Compound & Space group & System & Functional & Remark & Result & measured \\
\hline
Co$_{6}$TiGe$_{3}$Si$_{3}$ & P3m1 & - & PBEsol & - & calculated band gap 0.0 eV & - \\
ordered CoNiSi$_{0.5}$Ge$_{0.5}$ & P$\bar{6}$m2 & under 2 GPa pressure & PBE & - & lattice constant a 3.951 Å; lattice constant c 4.972 Å; density 8.302 g/cm³; mean distance to the nearest neighbour 2.335 Å; shortest distance from Co to its first shell of neighbours 2.281 Å; longest distance from Co to its first shell of neighbours 2.608 Å & - \\
ordered Sn$_{0.5}$Si$_{0.5}$ & P2$_{1}$ & - & r2SCAN & - & bulk modulus 54 GPa & - \\
γ-Ge$_{3}$N$_{4}$ & Fd$\bar{3}$m & - & PBE & doubtful: it includes the strain energy of another functional's geometry & energy relative to the P63/m structure 88.48 meV/atom & - \\
ordered Sn$_{0.75}$Ge$_{0.25}$O$_{2}$ & Pmmm & - & SevenNet-l3i5 (machine-learned potential) & - & volume 12 Å³/atom & - \\
Cr$_{2}$LaCa$_{3}$O$_{8}$ & Amm2 & - & PBE+U & - & lattice constant a 5.382 Å; lattice constant b 5.382 Å; lattice constant c 12.19 Å & - \\
ordered Ge$_{0.9}$Sn$_{0.1}$ & R3m & - & PET-OMAD-S (machine-learned potential) & - & elastic constant C44 29.46 GPa; Poisson's ratio (Hill average) 0.259; Vickers hardness (empirical estimate) 5.102 GPa; longitudinal speed of sound in a polycrystal 4.406 km/s; transverse speed of sound in a polycrystal 2.512 km/s; elastic Debye temperature 288.4 K & - \\
Ta$_{2}$O$_{5}$ & Pmmn & - & PET-OMat-S (machine-learned potential) & - & volume 14 Å³/atom & Ta2O5 (Pmmm): volume = 12.73 Å³/atom (diffraction) \\
Ru$_{2}$Ta$_{3}$ & P4/mmm & under 4.5 GPa pressure & SevenNet-l3i5 (machine-learned potential) & - & volume 16 Å³/atom & - \\
IrMn$_{3}$N & P$\bar{4}$m2 & uniaxial strain ε = -0.8% along [100] & PBE & - & volume 11 Å³/atom & unstrained IrMn3N (Pm-3m): volume = 11.98 Å³/atom (diffraction) \\
NbAg$_{3}$S$_{4}$ & P$\bar{4}$3m & - & LDA & - & mean electron mass 0.59 m_e & - \\
W4AlC3 & P63/mmc & - & rev-vdW-DF2 & doubtful: it includes the strain energy of another functional's geometry & energy of formation 0.1 eV/atom & - \\
ordered Ta$_{1.5}$Nb$_{1.5}$Pb & R32 & - & MACE-MPA-0 (machine-learned potential) & - & bulk modulus 154 GPa & - \\
ordered TiTa$_{0.5}$Nb$_{0.5}$N$_{2}$ & P2/m & under 4 GPa pressure & vdW-DF-cx & - & density of states within about 0.2 eV of the Fermi level 0.414 states/eV per atom & - \\
Pb$_{2}$BiSbO$_{6}$ & P4/mmm & under 4 GPa pressure & PBE & - & lattice constant a 5.983 Å; lattice constant c 4.301 Å; density 9.072 g/cm³; mean distance to the nearest neighbour 2.225 Å; mean distance from the Bi site to its 6 nearest neighbours 2.228 Å & - \\
ordered InSe$_{0.125}$S$_{0.125}$Te$_{0.75}$ & Cmm2 & uniaxial ε_[010] = +3%, ε$_{⊥}$ = 0 & PBE & - & mean distance to the nearest neighbour 2.933 Å; shortest distance from Te to its first shell of neighbours 2.855 Å; longest distance from Te to its first shell of neighbours 2.863 Å & - \\
Ni$_{3}$PtGe$_{2}$Si$_{2}$ & P4mm & under biaxial strain of -3% in the (001) plane, other dimensions fixed & PBEsol & - & density of states within about 0.2 eV of the Fermi level 0.314 states/eV per atom & - \\
ordered ZnS$_{0.5}$Te$_{0.5}$ & P3m1 & - & LDA & - & lowest optical phonon at the zone centre (negative if imaginary) 47.54 cm⁻¹ & - \\
Mn$_{5}$Lu & P6/mmm & fixed LuNi$_{5}$ cell & r2SCAN & - & density of states within about 0.2 eV of the Fermi level 1.252 states/eV per atom; spin polarisation near the Fermi level -9.24 %; largest spin moment on one atom 2.597 μB & - \\
BaCaTi2O6 & Fm-3m & +0.75% biaxial strain in the (111) plane & optB88-vdW & - & calculated smallest direct gap 1.772 eV & - \\
AlGaCu & Pmmm & - & SCAN & - & density of states within about 0.2 eV of the Fermi level 0.309 states/eV per atom; mean Fermi velocity 10.79 10⁵ m/s & - \\
Nb$_{3}$SnPb$_{2}$O$_{9}$ & P$\bar{3}$m1 & - & RPBE & - & density of states within about 0.4 eV of the Fermi level 0.359 states/eV per atom & - \\
NiV$_{6}$K$_{6}$O$_{14}$ & R$\bar{3}$ & - & PBE+U & - & largest spin moment on one atom 1.770 μB & - \\
NiPd & R$\bar{3}$m & ε$_{biax}$ = -2% in the (0001) plane & PBEsol & - & lattice constant a 2.603 Å; lattice constant c 12.71 Å; density 11.03 g/cm³; mean distance to the nearest neighbour 2.597 Å; shortest distance from Pd to its first shell of neighbours 2.597 Å; longest distance from Pd to its first shell of neighbours 2.603 Å & - \\